Computed values

At the r²SCAN level, Zr2TiMoN4 (space group P2/m) shows a density of states within about 0.2 eV of the Fermi level of 0.317 states/eV per atom. According to GGA-PBEsol, Ag$_3$Co$_2$ (space group R$\bar{3}$m) has a density of states within about 0.2 eV of the Fermi level of 1.034 states/eV per atom, a spin polarisation near the Fermi level of -71.92 % and a largest spin moment on one atom of 1.730 μB. At the r²SCAN level, La2Ag3Pd (space group Pmm2) (on the lattice of La2Ag3Ni) shows a density of states within about 0.2 eV of the Fermi level of 0.709 states/eV per atom. At the r2SCAN+SOC level, CoIrZn$_2$ (space group P4/mmm) shows a density of states within about 0.2 eV of the Fermi level of 0.517 states/eV per atom, a largest spin moment on one atom of 1.601 μB and a largest orbital moment on one atom, in size of 0.076 μB. At the vdW-DF-C09 level, Cu$_2$NiSn (space group P4/nmm) (keeping the Ag$_2$NiSn lattice) shows a density of states within about 0.2 eV of the Fermi level of 0.554 states/eV per atom. At the SCAN level, CGe$_6$Si$_3$ (space group I$\bar{4}$m2) (remark: doubtful) shows a density of states within about 0.2 eV of the Fermi level of 0.032 states/eV per atom. According to rev-vdW-DF2, Mo$_2$Se$_6$Ta (space group Cm) has a density of states within about 0.2 eV of the Fermi level of 0.417 states/eV per atom. At the OFR2 level, MnPt3 (space group P63/mmc) shows a density of states within about 0.2 eV of the Fermi level of 0.874 states/eV per atom, a spin polarisation near the Fermi level of 8.18 % and a largest spin moment on one atom of 3.883 μB. In the lab, MnPt3 (Pm-3m) shows an ordered moment of 3.6 μB (for Mn, 77 K, neutron diffraction with magnetization). At the r2SCAN-L level, La$_3$RuSn (space group Fmmm) shows a density of states within about 0.2 eV of the Fermi level of 1.076 states/eV per atom. At the SCAN+rVV10 level, Ta5Mn (space group Cmmm) (-4.5% biaxial strain in the (001) plane, other dimensions held) shows a density of states within about 0.2 eV of the Fermi level of 0.865 states/eV per atom. At the rSCAN level, Nb3S4Se2 (space group P3m1) shows a density of states within about 0.2 eV of the Fermi level of 0.900 states/eV per atom. According to optB88-vdW, AlAu$_5$Zn$_4$ (space group P4/mmm) (keeping the Pd$_5$Zn$_4$Al lattice) has a density of states within about 0.2 eV of the Fermi level of 0.219 states/eV per atom. At the r2SCAN-L level, GaPd6Te (space group P4/mmm) shows a density of states within about 0.2 eV of the Fermi level of 0.602 states/eV per atom. At the r²SCAN level, CaMgSb (space group I4/mmm) (ε = -3% along [001], all other strain components zero) shows a density of states within about 0.2 eV of the Fermi level of 0.210 states/eV per atom, an energy relative to the unstrained cell of 8.197 meV/atom and a uniaxial stress, positive in tension of -3.350 GPa. According to r²SCAN, TiMoPtSi3 (space group Amm2) has a density of states within about 0.2 eV of the Fermi level of 0.504 states/eV per atom. According to HSE06, Pt6Ag2Zn (space group Fmmm) (+3.6% biaxial strain in the (001) plane) has a density of states within about 0.2 eV of the Fermi level of 0.594 states/eV per atom, an energy relative to the unstrained cell of 26.47 meV/atom and a mean in-plane stress, positive in tension of 6.453 GPa. According to WC, CuIr$_2$Zr$_3$ (space group Cmmm) has a density of states within about 0.2 eV of the Fermi level of 0.637 states/eV per atom. According to HSE06, Co$_3$Fe$_3$MnPt (space group P4mm) (remark: not the ground state) has a density of states within about 0.2 eV of the Fermi level of 0.312 states/eV per atom, a spin polarisation near the Fermi level of -35.58 % and a largest spin moment on one atom of 4.127 μB. According to r2SCAN+rVV10, CdSeSnTe (space group Amm2) has a density of states within about 0.2 eV of the Fermi level of 0.305 states/eV per atom and a mean Fermi velocity of 6.826 10⁵ m/s. According to r²SCAN, Al$_5$IrNiRu$_3$ (space group P4mm) has a density of states within about 0.2 eV of the Fermi level of 0.465 states/eV per atom, a shear modulus (Hill average) of 120.1 GPa, a Young's modulus (Hill average) of 303.8 GPa, an elastic constant C11 of 349.2 GPa, an elastic constant C12 of 152.6 GPa and an elastic constant C13 of 141.5 GPa. According to HSE06, PtAl2 (space group I4/mmm) has a density of states within about 0.2 eV of the Fermi level of 0.196 states/eV per atom and a mean Fermi velocity of 11.29 10⁵ m/s. According to GGA-PBEsol, GeSc$_4$Sn$_3$ (space group Pmm2) (ε_[001] = -1%, uniaxial) has a density of states within about 0.2 eV of the Fermi level of 0.579 states/eV per atom, an energy relative to the unstrained cell of 1.324 meV/atom and a uniaxial stress, positive in tension of -1.787 GPa. At the HSE06 level, GeLa$_6$Sb$_2$ (space group Amm2) shows a density of states within about 0.2 eV of the Fermi level of 0.910 states/eV per atom. According to rVV10, CdI2-type Te$_2$Ti (-3% (11$\bar{2}$0) biaxial strain) has a density of states within about 0.2 eV of the Fermi level of 0.514 states/eV per atom, a mean Fermi velocity of 3.853 10⁵ m/s, an energy relative to the unstrained cell of 12.91 meV/atom and a mean in-plane stress, positive in tension of -2.528 GPa. At the r²SCAN level, Cr$_3$P$_4$ (space group Immm) shows a density of states within about 0.2 eV of the Fermi level of 0.405 states/eV per atom. According to GGA-PBEsol, AsPSb$_2$Y$_4$ (space group P2/m) has a density of states within about 0.2 eV of the Fermi level of 0.165 states/eV per atom. At the AM05 level, BaRh$_3$Sn$_2$ (space group P6/mmm) shows a density of states within about 0.2 eV of the Fermi level of 0.368 states/eV per atom. According to optPBE-vdW, AgCuSnY (space group F$\bar{4}$3m) (keeping the YAgCuPb lattice) has a density of states within about 0.2 eV of the Fermi level of 0.367 states/eV per atom. At the HSE12s level, In$_2$OSr$_6$ (space group Fm$\bar{3}$m) (ε_[111] = +0.5%, uniaxial) shows a density of states within about 0.2 eV of the Fermi level of 1.046 states/eV per atom, an energy relative to the unstrained cell of 0.140 meV/atom and a uniaxial stress, positive in tension of 0.271 GPa. At the AM05 level, tetragonal MoO$_2$ shows a density of states within about 0.2 eV of the Fermi level of 0.554 states/eV per atom, a spin polarisation near the Fermi level of 35.46 % and a largest spin moment on one atom of 1.676 μB. At the r²SCAN level, C$_2$Cr$_2$N$_3$Zr$_3$ (space group R3m) shows a density of states within about 0.2 eV of the Fermi level of 0.327 states/eV per atom, a spin polarisation near the Fermi level of 31.73 % and a largest spin moment on one atom of 2.744 μB. At the r²SCAN level, UZn2Ge2 (space group I4/mmm) shows a density of states within about 0.2 eV of the Fermi level of 0.459 states/eV per atom, a spin polarisation near the Fermi level of 35.22 % and a largest spin moment on one atom of 2.486 μB.